Calculated properties

1. HfOS [P-4m2]: PBE+D3(BJ) calculated smallest direct gap 1.737 eV
2. Ga2In2PSb3 [R3m]: PBEsol density 5.407 g/cm³, mean distance to the nearest neighbour 2.623 Å, lattice constant a 4.352 Å, lattice constant c 42.99 Å, mean distance from the In site to its 4 nearest neighbours 2.732 Å
3. GaAl₂N₃ [P-3m1, #164], (10-10) plane strained biaxially by +3.6%, remaining dimensions unchanged: GW (G₀W₀@PBEsol) calculated smallest direct gap 4.540 eV [measured: GaAl2N3 (alloy, P63mc): band gap 4.87 eV (film, optical transmittance and reflectance)]
4. Ti2SiGe [Pmmm], -0.5% biaxial strain in the (001) plane: PBEsol longest distance from Si to its first shell of neighbours 2.886 Å, strain normal to the (001) plane 0.775 %
5. Fe₂CoNiB₄ [Pm, #6], +1.8% shear deformation between [001] and [010]: MACE-MPA-0 (machine-learned potential) energy relative to the unstrained cell 1.464 meV/atom, shear stress 3.332 GPa
6. HgS [P6₃mc, #186], +2.25% equibiaxial strain in (0001): WC lowest optical phonon at the zone centre (negative if imaginary) 21.22 cm⁻¹
7. 1T-TiS₂, -1% equibiaxial strain in (0001): LDA volume 17 Å³ per atom [measured: unstrained TiS2 (P-3m1): volume 19.14 Å³/atom (diffraction)]
8. 1T-VTe₂: MS2 net magnetic moment 0.4 μB per atom
9. Fe₃Co₂Ni₇ [P-4m2, #115], +2.4% equibiaxial strain in (001): PBEsol net magnetic moment 1.3 μB per atom
10. Bi₃InN₄ [Pm-3m, #221]: LDA density of states within about 0.2 eV of the Fermi level 0.202 states/eV per atom, shear modulus (Hill average) 72.76 GPa, Young's modulus (Hill average) 188.0 GPa, elastic constant C11 279.8 GPa, elastic constant C12 85.88 GPa, elastic constant C44 59.96 GPa
11. InF₃ [Fm-3m, #225]: WC calculated band gap 0.3 eV [measured: InF3 (R-3c): band gap 8.2 eV]
12. Sb2Se2Te, sheet: HSE06 (remark: doubtful) ionization potential 5.2 eV
13. ScCo₃C [Pm-3m, #221]: PBE formation energy -0.3 eV per atom
14. Nb₈C₅N [Cmmm, #65], -1% equibiaxial strain in (010): LDA lattice constant a 6.140 Å, lattice constant b 8.826 Å, lattice constant c 6.145 Å, density 8.152 g/cm³, mean distance to the nearest neighbour 2.132 Å, shortest distance from N to its first shell of neighbours 2.098 Å
15. wurtzite InP, uniaxial [1-100] strain of -1.6%: HSE06@PBE calculated band gap 1.4 eV [measured: InP (P63mc): band gap 1.42 eV (nanostructure, 300 K, photoluminescence)]
16. MgZnO₂ [Cm, #8], uniaxial [010] strain of -1.2%: r²SCAN longest distance from Zn to its first shell of neighbours 1.985 Å, mean transverse strain 0.421 %